DFT results

r²SCAN run on Y2Fe2CSi2 [C2/m] finished: a-axis length = 10.53 Å, cell length b = 3.914 Å, lattice parameter c = 6.732 Å
r²SCAN run on alpha-titanium aluminum carbide 312, Li atom occupying an Al lattice site, 1/8 substitution finished: a-axis length = 3.070 Å, lattice parameter c = 18.73 Å, avg. dopant–NN distance (12 neighbors) = 3.012 Å, lattice volume change on a per-atom basis = 0.602 %
r²SCAN run on tetragonal Rh5Pt2 [I4/mmm] finished: a-axis length = 2.710 Å, lattice parameter c = 27.02 Å, ρ = 15.14 g/cm3, average nearest-neighbour interatomic distance = 2.681 Å, minimum nearest-neighbour distance = 2.664 Å
r²SCAN run on orthorhombic TaVO5 [Pnma], Ir atom occupying a vanadium lattice site, 1/4 substitution finished: a-axis length = 11.85 Å, cell length b = 5.615 Å, lattice parameter c = 6.900 Å, avg. dopant–NN distance (4 neighbors) = 1.820 Å, lattice volume change on a per-atom basis = -0.430 %
r²SCAN run on alpha-manganese molybdate [C2/m], Al atom occupying a Mn lattice site (site 2 of 2), 12.5% Al-doped (remark: not the ground state) finished: a-axis length = 10.33 Å, cell length b = 9.414 Å, lattice parameter c = 7.110 Å, avg. dopant–NN distance (6 neighbors) = 1.929 Å, lattice volume change on a per-atom basis = -2.664 %
r²SCAN run on tetragonal MgLa2YO [P4/mmm] finished: a-axis length = 5.209 Å, lattice parameter c = 4.706 Å
r²SCAN run on monoclinic ordered Mg0.4Cd0.6Te [Cm], Sb atom occupying a Cd lattice site (site 1 of 3), 1/9 substitution finished: a-axis length = 15.32 Å, cell length b = 4.644 Å, lattice parameter c = 11.36 Å, avg. dopant–NN distance (4 neighbors) = 3.109 Å, lattice volume change on a per-atom basis = 1.405 %
r²SCAN run on tetragonal Mg3HfNi4 [P4/mmm] finished: a-axis length = 3.112 Å, lattice parameter c = 11.94 Å
HSE run on wolframite-type gallium tantalate, P atom occupying an O lattice site (next to 1 Ga and 2 Ta), 1/16 substitution finished: a-axis length = 4.628 Å, cell length b = 5.757 Å, lattice parameter c = 5.095 Å, avg. dopant–NN distance (3 neighbors) = 2.140 Å, lattice volume change on a per-atom basis = 6.415 %
r²SCAN run on rock-salt CdS [Fm-3m] finished: a-axis length = 16.36 Å [measured: a = 5.464 Å (powder)]
r²SCAN run on rhombohedral Mg4Pt2Ag [R-3m], Cd atom occupying an Ag lattice site, 1/4 substitution finished: a-axis length = 4.525 Å, lattice parameter c = 21.44 Å, avg. dopant–NN distance (14 neighbors) = 2.964 Å, lattice volume change on a per-atom basis = 0.592 %
r²SCAN run on rhombohedral HfZr2MoC4 [R3m], Mn atom occupying a Mo lattice site, 1/4 substitution finished: a-axis length = 3.257 Å, lattice parameter c = 31.59 Å, avg. dopant–NN distance (6 neighbors) = 2.201 Å, lattice volume change on a per-atom basis = -0.384 %
GGA-PBEsol run on tetragonal Fe3Al4 [I4/mmm], Cr atom occupying a Fe lattice site (9-fold site), 1/15 substitution (remark: doubtful) finished: a-axis length = 2.964 Å, lattice parameter c = 19.78 Å, avg. dopant–NN distance (9 neighbors) = 2.491 Å, lattice volume change on a per-atom basis = 0.149 %
r²SCAN run on triclinic In6N2PAs3 [P1] finished: a-axis length = 4.004 Å, cell length b = 7.035 Å, lattice parameter c = 10.67 Å
r²SCAN+rVV10 run on orthorhombic Mo3ReS4Se4 [Imm2] finished: a-axis length = 3.221 Å, cell length b = 25.52 Å, lattice parameter c = 5.628 Å
r²SCAN run on tetragonal Rh3NiZn4 [P4/mmm], Pd atom occupying a Ni lattice site, 1/4 substitution finished: a-axis length = 2.975 Å, lattice parameter c = 11.78 Å, avg. dopant–NN distance (8 neighbors) = 2.567 Å, lattice volume change on a per-atom basis = 1.166 %
r²SCAN run on Pb3SnS4 [Pmn21] finished: a-axis length = 11.89 Å, cell length b = 6.018 Å, lattice parameter c = 5.973 Å
GGA-PBEsol run on Bi2Sb4S4Te5, nanosheet finished: a-axis length = 4.112 Å, cell length b = 10.89 Å, vertical height h between the lowest and highest atoms = 7.289 Å
r²SCAN run on trigonal Ta3WCo8 [P3m1] finished: a-axis length = 4.690 Å, lattice parameter c = 7.669 Å
GGA-PBEsol run on tetragonal HgFeC4N4S4 [I-4] finished: a-axis length = 11.08 Å, lattice parameter c = 4.722 Å
r²SCAN+rVV10 run on rhombohedral Hf2ZrS3Se3 [R3] finished: a-axis length = 6.415 Å, lattice parameter c = 18.13 Å
r²SCAN run on reidite (zirconium silicate), Li atom occupying a Si lattice site, 1/4 substitution finished: a-axis length = 4.817 Å, lattice parameter c = 10.51 Å, avg. dopant–NN distance (4 neighbors) = 1.896 Å, lattice volume change on a per-atom basis = 3.044 %
r²SCAN run on rhombohedral Al7As2Sb5 [R3m], Pb atom occupying an Al lattice site (site 3 of 7), 1/21 substitution finished: a-axis length = 4.303 Å, lattice parameter c = 73.40 Å, avg. dopant–NN distance (4 neighbors) = 2.883 Å, lattice volume change on a per-atom basis = 1.831 %
GGA-PBEsol run on TaRuCoPt [Pmmm] finished: a-axis length = 3.723 Å, cell length b = 3.765 Å, lattice parameter c = 3.920 Å
r²SCAN run on cubic manganese aluminum (MnAl) [Pm-3m], Co atom occupying a Mn lattice site, 1/16 substitution finished: a-axis length = 3.020 Å, avg. dopant–NN distance (8 neighbors) = 2.554 Å, lattice volume change on a per-atom basis = -1.109 %
r²SCAN run on orthorhombic Sr4RuMnO8 [Cmmm], N atom occupying an O lattice site (next to 1 Mn), 1/16 substitution (remark: not the ground state) finished: a-axis length = 5.470 Å, cell length b = 12.56 Å, lattice parameter c = 5.467 Å, average distance from the dopant site to its nearest neighbor = 1.814 Å, lattice volume change on a per-atom basis = -0.440 %
HSE run on monoclinic scandium(III) selenide (Sc2Se3) [P21/m] finished: a-axis length = 6.739 Å, cell length b = 3.861 Å, lattice parameter c = 9.755 Å, ρ = 4.380 g/cm3, average nearest-neighbour interatomic distance = 2.643 Å, lattice angle β of the conventional cell = 102.5 deg [measured: Sc2Se3 (Sc2S3 type, orthorhombic, Fddd): density 4.55 g/cm³ (298 K)]
GGA-PBEsol run on K2RuF2Cl4 [C2/m], Cs substituting for K, 1 in 8 finished: a-axis length = 11.22 Å, cell length b = 6.975 Å, lattice parameter c = 6.920 Å, average distance from the dopant site to its nearest neighbor = 2.949 Å, lattice volume change on a per-atom basis = 3.214 %
HSE run on tetragonal NaLuO2 [I41/amd] finished: a-axis length = 4.539 Å, lattice parameter c = 10.11 Å, ρ = 7.329 g/cm3, average nearest-neighbour interatomic distance = 2.252 Å, avg. distance from O to its 5 NNs = 2.278 Å
r²SCAN run on RhNiSi4 [R-3m] finished: a-axis length = 3.887 Å, lattice parameter c = 19.23 Å, ρ = 5.424 g/cm3, average nearest-neighbour interatomic distance = 2.357 Å, minimum nearest-neighbour distance = 2.329 Å
HSE run on rhombohedral Y3InO6 [R-3] finished: a-axis length = 9.495 Å, lattice parameter c = 11.06 Å
r²SCAN run on trigonal SrCa2As2 [P-3m1], Bi atom occupying a Ca lattice site, 1/12 substitution finished: a-axis length = 4.769 Å, lattice parameter c = 7.801 Å, lattice volume change on a per-atom basis = 0.418 %